Calculated properties

Compound; Symmetry; Case; Theory; Remark; Result; lab value
Al2SeS; R3m; -; PBE+D3; -; frequency of the lowest Γ-point optical mode (negative values denote imaginary frequencies) 76.55 cm⁻¹; -
orthorhombic CoPtSi₂; Pmn2₁; -; MACE-MPA-0 (machine-learned potential); -; ΔH_f -0.61 eV per atom; -
tetragonal In₂PAs; P4̄m2; -; PET-OMat-S (machine-learned potential); -; cell volume per atom 28.0 Å³ per atom; -
hexagonal PbAgGd; P6₃/mmc; same cell size and shape as GdCuPb; PBE; -; "average nearest-neighbor distance ⟨d_NN⟩ 2.881 Å; avg. NN distance at the Ag site (3 neighbors) 2.681 Å"; -
trigonal Pt₃SnSSe₇; P3m1; -; LDA; -; near-Fermi-level density of states (DOS, window half-width ≈ 0.4 eV) 0.235 states/eV per atom; -
MoWS2Se2; P-6m2; -; LDA; -; directionally averaged hole effective mass (harmonic mean) 0.763 m_0; -
cubic ZrHfSrPbO₆; F4̄3m; -; LDA; -; cell volume per atom 13.7 Å³ per atom; -
Sb4STe5; Pm; -1.5% uniaxial strain along [001]; PBE+D3(BJ); -; longest center-to-vertex distance in the Te coordination polyhedron 3.205 Å; -
trigonal Al₂GaIn₃N₆; P3m1; P3m1 configuration, 12% heteroatomic pairs; PBEsol; -; cell volume per atom 13.1 Å³ per atom; -
InGa5Sc2N8; P-42m; -1% uniaxial strain along [001]; PBEsol; -; "strain-induced change in total energy 0.455 meV atom⁻¹; uniaxial stress σ (positive in tension) -1.143 GPa"; -
monoclinic Zr₃S₂Se₂Te₂; C2/m; -; rev-vdW-DF2; -; "density ρ 5.184 g/cc; average nearest-neighbor distance ⟨d_NN⟩ 2.666 Å; unit cell dimension a 14.34 Å; b-axis length 3.785 Å; unit-cell parameter c 9.336 Å; conventional-cell β 108.2 °"; -
Ti4Si3Ge; P2/m; -; SevenNet-l3i5 (machine-learned potential); doubtful; "polycrystalline shear modulus in the Voigt-Reuss-Hill approximation 24.56 GPa; E_VRH 68.56 GPa; Poisson's ratio (Hill) 0.396; speed of sound (longitudinal, polycrystalline) 5.435 km/s; transverse acoustic velocity v_T in polycrystalline form 2.256 km/s; elastic Debye temperature θ_D 308.2 K"; -
monoclinic VMn₂BiO₇; Cm; ε_biax = +2% in the (001) plane; PBE; -; cell volume per atom 12.9 Å³ per atom; -
hcp Cd; -; ε_biax = -4.5% in the (101̄0) plane; r2SCAN; doubtful; cell volume per atom 22.1 Å³ per atom; unstrained Cd (P63/mmc): volume 21.59 Å³/atom (diffraction)
rhombohedral AgLiH₂; R3̄m; -; PBEsol; -; ΔH_f -0.07 eV per atom; -
orthorhombic PbK₂O₃; Cmcm; -; r2SCAN; -; CBM effective mass 0.49 m_0; -
tetragonal Cr₂As; P4/nmm; +2% biaxial strain parallel to (001), zero out-of-plane strain; PBE; doubtful; calculated band gap 0.00 eV; -
cubic Au; Fm3̄m; +1.6% biaxial strain parallel to (001), zero out-of-plane strain; EAM (force field); -; "strain-induced change in total energy 9.827 meV atom⁻¹; average in-plane stress (tensile positive) 5.627 GPa"; -
tetragonal SnS₂; I4̄2d; ε_biax = -1.2% in the (001) plane; HSE06@PBE; -; calculated minimum direct band gap 2.832 eV; unstrained SnS2 (CdI2 type, P-3m1): smallest direct gap 2.88 eV (single crystal, forbidden direct transitions, optical absorption)
cubic W₃Mo; Fm3̄m; same cell size and shape as Nb₃Mo; r2SCAN; -; frequency of the lowest Γ-point optical mode (negative values denote imaginary frequencies) 143.6 cm⁻¹; -
orthorhombic AlGa₂As₃; Imm2; -; PBEsol; -; "unit cell dimension a 4.025 Å; b-axis length 12.07 Å; unit-cell parameter c 5.684 Å; density ρ 4.705 g/cc; average nearest-neighbor distance ⟨d_NN⟩ 2.461 Å; shortest As–neighbor distance in the first coordination shell 2.458 Å"; -
hexagonal GePbC₂; P6̄m2; -; LDA; -; bulk modulus B 73 GPa; -
Sn2AsBr; Amm2; -3% uniaxial strain along [100]; LDA; -; cell volume per atom 25.7 Å³ per atom; -
hexagonal Al₆Ni₄HfBa; P6/mmm; +2.4% biaxial strain parallel to (0001), zero out-of-plane strain; SevenNet-0 (machine-learned potential); -; "strain-induced change in total energy 13.49 meV atom⁻¹; average in-plane stress (tensile positive) 5.122 GPa"; -